DFT results

At the LDA level, a two-dimensional structure of Mn$_{2}$SSe$_{2}$ (two monolayers in the same orientation, selenium above sulfur) shows a magnetic moment per atom of 1.2 μB/atom.

At the r²SCAN level, Fe$_{2}$Co$_{2}$Ni$_{3}$Pd$_{3}$ [Pm, #6] (1:1 superlattice) shows a magnetic moment per atom of 1.3 μB/atom.

According to PBEsol, GdYIn$_{2}$Al$_{4}$ [P4/mmm, #123] (1:1 superlattice) has a magnetic moment per atom of 0.9 μB/atom.

According to PBEsol, Hf$_{2}$Ti$_{2}$Fe$_{3}$Ir [P4mm, #99] (2:2 superlattice) (remark: doubtful) has a magnetic moment per atom of 0.1 μB/atom.

At the rVV10 level, MnFeCo$_{2}$Si$_{2}$ [Pmc2$_{1}$, #26] (1:1 superlattice) shows a magnetic moment per atom of 0.9 μB/atom.

According to LDA, Na$_{2}$TiAlTe$_{4}$ [P$\bar{3}$m1, #164] (2:2 superlattice) has a magnetic moment per atom of 0.1 μB/atom.

According to HSEsol, CrHfCN [I$\bar{4}$m2, #119] (1:1 superlattice) has a magnetic moment per atom of 0.7 μB/atom.

Experimentally, UAsSe (P4/nmm) has a saturation moment per atom of 0.43 μB (4.2 K, spontaneous moment from easy-axis magnetisation). At the LDA level, UAsSe [P4/nmm] shows a magnetic moment per atom of 0.7 μB/atom.

At the AM05 level, Mn2Co2SiGe [P-6m2] (1 + 1 superlattice) shows a magnetic moment per atom of 0.9 μB/atom.

At the PBEsol level, Mn$_{2}$N [Pnnm, #58] shows a magnetic moment per atom of 1.2 μB/atom.

Measurements on NbCo2Al (Fm-3m) find a saturation moment per atom of 0.338 μB (at 4.2 or 5 K). At the PBEsol level, Heusler NbCo$_{2}$Al [Fm$\bar{3}$m, #225] shows a magnetic moment per atom of 0.5 μB/atom.

At the PBEsol level, Ti$_{2}$Fe$_{3}$Pt$_{3}$ [Pmmm, #47] (remark: doubtful) shows a magnetic moment per atom of 0.7 μB/atom.

According to SOGGA, Zr$_{4}$CoRh [P4/mmm, #123] (1:1 superlattice) has a magnetic moment per atom of 0.1 μB/atom.

According to LAK, Zr$_{4}$Mn$_{3}$Rh [P4/mmm, #123] has a magnetic moment per atom of 0.9 μB/atom.

At the r²SCAN level, MnCoFe6Pd2Ni2 [Pm] (2 + 2 superlattice) shows a magnetic moment per atom of 2.0 μB/atom.

At the r²SCAN level, W2Co5Ir5 [Pmmm] (1 + 1 superlattice) shows a magnetic moment per atom of 0.4 μB/atom.

At the r²SCAN level, Co4Ni4N [Pmm2] (2 + 2 superlattice) shows a magnetic moment per atom of 1.0 μB/atom.

At the r²SCAN level, FeNiPd3Au [Pmmm] (1 + 1 superlattice) shows a magnetic moment per atom of 0.8 μB/atom.

At the PBEsol level, Mo$_{3}$MnInSnC$_{2}$ [P3m1, #156] (2:2 superlattice) (remark: doubtful) shows a magnetic moment per atom of 0.2 μB/atom.

At the SOGGA level, PtCo$_{4}$ [I4/m, #87] shows a magnetic moment per atom of 1.4 μB/atom.

According to r²SCAN, Ni$_{2}$Pd$_{3}$Au [Cmmm, #65] has a magnetic moment per atom of 0.4 μB/atom.

At the r²SCAN level, MoNi$_{3}$Cu$_{4}$ [P$\bar{4}$m2, #115] shows a magnetic moment per atom of 0.2 μB/atom.

As measured, CoPt3 (Pm-3m) has a saturation moment per atom of 0.7 μB. At the r²SCAN level, CoPt3 [Pm-3m] shows a magnetic moment per atom of 0.8 μB/atom.

According to PBEsol, PrSCl [P4/nmm, #129] has a magnetic moment per atom of 0.7 μB/atom.

At the r²SCAN level, Pt$_{2}$CoNi$_{2}$Al$_{3}$ [R3m, #160] shows a magnetic moment per atom of 0.2 μB/atom.

According to HSE06, V$_{6}$AlGa [Pm$\bar{3}$, #200] (1:1 superlattice) (remark: doubtful) has a magnetic moment per atom of 0.5 μB/atom.

As measured, FeCoRuGe (F-43m) has a saturation moment per atom of 1.25 μB (5 K, isothermal magnetisation). According to HISS, FeCoRuGe [F$\bar{4}$3m, #216] (1:1 superlattice) has a magnetic moment per atom of 1.2 μB/atom.

According to optB88-vdW, SrCoPdGa [Pmm2, #25] (1:1 superlattice) has a magnetic moment per atom of 0.3 μB/atom.

According to PBEsol, FeRuAl$_{2}$ [P4/mmm, #123] has a magnetic moment per atom of 0.3 μB/atom.

According to LDA+SOC, AlB2-type CrB$_{2}$ has a magnetic moment per atom of 0.0 μB/atom.

At the PBEsol level, MnFe$_{3}$ [P4/mmm, #123] shows a magnetic moment per atom of 1.8 μB/atom.

According to HSE12s, CsGdSe$_{2}$ [R$\bar{3}$m, #166] has a magnetic moment per atom of 1.8 μB/atom.